First-principles data

When the (110) tetragonal Al1 Ca5 Mg4 surface [P4/mmm] (8.2 Å thick layer) is calculated with hybrid DFT (HSE06), the theoretical band gap is 0.00 eV.

We ran hybrid DFT (HSE06) on the (010) orthorhombic Ag1 Au3 Sn2 surface [Cmcm] (7.6 Å thick layer) and found that its theoretical band gap is 0.00 eV.

We ran hybrid DFT (HSE06) on the (100) tetragonal La1 Mg1 Y1 surface [I4mm] (5.6 Å thick layer) and found that its theoretical band gap is 0.00 eV.

When tetragonal perovskite SrNbO3 [I4/mcm] is calculated with PBEsol+DMFT, the theoretical band gap is 0.00 eV.

When the (100) tetragonal Ag1 Hf1 Nb1 surface [P4/nmm] (8.5 Å thick layer) is calculated with HSEsol+SOC, the theoretical band gap is 0.00 eV.

When Sr2CuWO6 [I4/m] is calculated with hybrid DFT (HSE06), the theoretical band gap is 2.92 eV.

We ran hybrid DFT (HSE06) on Sr3MgIn [Cmcm] and found that its theoretical band gap is 0.00 eV.

We ran HSEsol+SOC on the (10-11) rhombohedral Au2 Sn3 surface [R-3c] (8.8 Å thick layer) and found that its theoretical band gap is 0.00 eV.

When the (110) L10 CoNi surface (8.6 Å thick layer) is calculated with DFT (r2SCAN), the theoretical band gap is 0.00 eV.

We ran SOGGA on the (110) surface of ZnBr2 [I-42d] (10.2 Å film) and found that its theoretical band gap is 3.09 eV.

When tetragonal Pt8 W1 [I4/mmm] is calculated with hybrid DFT (HSE06), the theoretical band gap is 0.00 eV.

Experimentally, bulk In1 N1 Ti2 (Cr2AlC type, P63/mmc) has a band gap of 0 eV (a metal, no gap). We ran DFT (PBEsol) on the (11-20) rhombohedral In1 N1 Ti2 surface [R-3m] (9.2 Å thick layer) and found that its theoretical band gap is 0.00 eV.

When a thin film exposing the (110) face of Al1 Mn2 Mo1 (~8 Å thick, outermost Al replaced by Ga) is calculated with DFT (PBEsol), the theoretical band gap is 0.00 eV.

Experiment gives bulk BaMoO4 (scheelite, I41/a) an optical gap of 4.5 eV (powder, ball-milled 5 h at 500 rpm, crystallite size 24 nm, UV-Vis absorption). When a (001) slab of monoclinic barium molybdate (BaMoO4) [P21/m] (7.5 Å thick layer) is calculated with HISS+SOC, the theoretical band gap is 6.68 eV.

When a nanosheet of monoclinic Se2 Sn1 Te2 Ti1 [P2/m] (2 ML) is calculated with HSE06+D3(BJ), the theoretical band gap is 0.00 eV.

When the (010) surface of RuBiAs [P21/c] (9.7 Å film) is calculated with DFT (PBEsol), the theoretical band gap is 0.00 eV.

When the (100) triclinic Ag7 Cu2 surface [P-1] (9.6 Å thick layer) is calculated with hybrid DFT (HSE06), the theoretical band gap is 0.00 eV.

When tetragonal Cu2 Pd1 Zn3 [P4/mmm] is calculated with hybrid DFT (HSE06), the theoretical band gap is 0.00 eV.

When the (010) monoclinic Au1 Ba4 Sr1 surface [P21/m] (16.7 Å thick layer) is calculated with r2SCAN+D3(BJ)-ATM, the theoretical band gap is 0.00 eV.

We ran OFR2 on orthorhombic Al1 Ga1 La1 Zn2 [Imm2] and found that its theoretical band gap is 0.00 eV.

When the (010) surface of Cu2SiS2Se [Imm2] (5.5 Å film) is calculated with hybrid DFT (HSE06), the theoretical band gap is 1.68 eV.

We ran DFT (r2SCAN) on a (100) film of AgCu7 (about 7 Å thick, with Rh for the outermost Ag) and found that its theoretical band gap is 0.00 eV.

We ran DFT (PBEsol) on the (100) tetragonal Cu2 Fe1 Pt1 surface [I-4m2] (7.4 Å thick layer) and found that its theoretical band gap is 0.00 eV.

We ran DFT (r2SCAN) on the (110) monoclinic C3 Ti2 W2 surface [C2/m] (8.7 Å thick layer) and found that its theoretical band gap is 0.00 eV.

We ran DFT (r2SCAN) on the (110) surface of La2AsSe [P4/mmm] (12.1 Å film) and found that its theoretical band gap is 0.00 eV.

We ran DFT (PBEsol) on hexagonal Al3 Ge2 Pt1 Y3 [P-62m] and found that its theoretical band gap is 0.00 eV.

When the (001) surface of MgCd4O5 [I4/m] (6.9 Å film) is calculated with HSE12, the theoretical band gap is 2.02 eV.

We ran hybrid DFT (HSE06) on Bi4S5Se [C2/m] and found that its theoretical band gap is 1.06 eV.

We ran TASK on the (110) surface of TiIrPdCu [F-43m] (10.7 Å film) and found that its theoretical band gap is 0.00 eV.

We ran hybrid DFT (HSE06) on orthorhombic ordered Pb4MgTe2.5S0.5Se2 [Amm2] and found that its theoretical band gap is 0.79 eV.

Experiment gives bulk Ga1 Nb1 O6 Sr2 (I4/m) a band gap of 3.8 eV (powder, diffuse reflectance). We ran hybrid DFT (HSE06) on the (100) tetragonal Ga1 Nb1 O6 Sr2 surface [I4/m] (11.1 Å thick layer) and found that its theoretical band gap is 4.35 eV.

We ran DFT-LDA on monoclinic Lu1 O2 [C2/m] and found that its theoretical band gap is 3.77 eV.